Compound, Symmetry, Case, Method, Remark, Result, experiment
AgCu3O2, Cmce, -, DFT-LDA, -, electron band mass 0.82 m_e, -
PtSe2, -, atomically thin sheet, GGA-PBE, -, EA 4.37 eV, -
ThGa2, P6/mmm, -0.75% biaxial strain in the (0001) plane, PET-OMat-S (machine-learned potential), -, cell volume per atom 22.2 A^3/atom, unstrained ThGa2 (P6/mmm): volume 22.17 Å³/atom (diffraction)
Sn2Ge2Se2TeS, Pm, -, HSE06@PBE, -, calculated band gap 0.76 eV, -
Nb2S5, I4/mmm, -, MACE-MPA-0 (machine-learned potential), -, elastic stiffness coefficient c44 4.41 GPa, -
GaYN2, R3m, -, PET-OMat-S (machine-learned potential), -, elastic stiffness coefficient c44 21.62 GPa; Poisson's ratio (Hill) 0.371, -
B8NAs4Sb3, P3m1, -, BLYP, -, mean density of states in a window of roughly ±0.4 eV centred on EF 0.072 states/eV per atom, -
W2MoSi6, C222, -1% biaxial strain in the (001) plane, GGA-PBEsol, -, maximum distance from W to its first-shell neighbors 2.633 Å; out-of-plane strain normal to (001) 0.656 %, -
AlBN2, Pmmn, at 6 GPa, rev-vdW-DF2, -, cell volume per atom 8.7 A^3/atom, -
WVS2Se2, P-6m2, on the lattice of WMoS2Se2, GGA-PBE, -, net magnetization 0.15 Bohr magnetons per atom, -
ScCrB2, P63/mmc, -, GGA-PBE, -, enthalpy of formation -0.37 eV/atom, -
Si3C2Ge, Cm, -, GFN1-xTB (tight binding), -, mean density of states in a window of roughly ±0.4 eV centred on EF 0.175 states/eV per atom, -
NbMo3O8, C2/m, -, GGA-PBE, "doubtful: the average over energy may be far from the value at the Fermi level itself, and can even change the other way", mean density of states in a window of roughly ±0.4 eV centred on EF 0.423 states/eV per atom, -
ScGa3O6, Cm, +1.6% equibiaxial strain in (001), GFN1-xTB (tight binding), -, cell volume per atom 10.6 A^3/atom, -
Sr2RuSnO6, P4/mcc, -, GGA-PBEsol, -, net magnetization 0.20 Bohr magnetons per atom, -
Al2NAs, P-4m2, -, PET-OMAD-S (machine-learned potential), -, enthalpy of formation -0.61 eV/atom, -
LuIn3, Pm-3m, -, GGA-PBEsol, -, mean density of states in a window of roughly ±0.2 eV centred on EF 0.421 states/eV per atom; Hill-averaged shear modulus GH 28.67 GPa; Young's modulus (Voigt–Reuss–Hill average) 74.75 GPa; elastic stiffness coefficient c11 98.65 GPa; elastic stiffness coefficient c12 45.77 GPa; elastic stiffness coefficient c44 30.27 GPa, -
CoNiGe2, Pmc21, constrained to the PdNiGe2 lattice, DFT-LDA, -, mean density of states in a window of roughly ±0.2 eV centred on EF 0.444 states/eV per atom, -
CrN, I4/mmm, +2.4% equibiaxial strain in (100), SCAN, -, maximum atom-resolved spin moment 2.595 Bohr magnetons, "unstrained CrN (phase not stated): ordered moment 2.36 μB (for Cr, 4.2 K, low-temperature distorted phase, neutron diffraction)"
Si-III, -, +2% equibiaxial strain in (001), EDIP (force field), -, lowest zone-centre optic mode frequency (negative when imaginary) 61.09 cm^-1, -
FeTeSe, Pmn21, -, GGA-PBE, -, cell volume per atom 19.5 A^3/atom, -
Hf3ScTi4Si8, Pm, -, PET-OMat-S (machine-learned potential), -, cell volume per atom 16.2 A^3/atom, -
Cu2In3Sn, Amm2, external pressure of 3 GPa, GGA-PBEsol, -, mean density of states in a window of roughly ±0.2 eV centred on EF 0.364 states/eV per atom, -
PbAl2ZrO6, Imm2, "ε_biax = -4.5% in the (010) plane, all other strains zero", GGA-PBEsol, -, E_strained − E_unstrained 67.40 meV/atom; ⟨σ∥⟩ (tension positive) -25.44 GPa, -
CoNi2TeO6, R3, "ε_biax = +3% in the (0001) plane, all other strains zero", GGA-PBE, -, net magnetization 0.30 Bohr magnetons per atom, -
GeSb2Te4, -, "sheet, +1% uniaxial strain in its plane, at right angles to a shortest lattice vector, other dimensions held", GGA-PBEsol, doubtful, ionization energy 4.55 eV, -
CoCdCr4O8, F-43m, constrained to the CoZnCr4O8 lattice, mBJ, -, maximum atom-resolved spin moment 2.795 Bohr magnetons, -
Mg3ZnS2Se2, I4/mmm, uniaxial strain ε = +2.25% along [100], RPBE, -, calculated Eg (direct) 1.244 eV, -
Sn2PtS2Se4, -, "atomically thin sheet, biaxial strain ε∥ = +1.6%", GGA-PBE, -, ionization energy 6.08 eV, -
BaPtIn, P-6m2, -, GGA-PBEsol, -, lowest zone-centre optic mode frequency (negative when imaginary) 48.77 cm^-1, -
Ta, Im-3m, -, GGA-PBE, -, bulk elastic modulus 195 GPa, bulk modulus 200 GPa
Co4HfZrSi4, Cmmm, -, RPBE, -, cell volume per atom 13.7 A^3/atom, -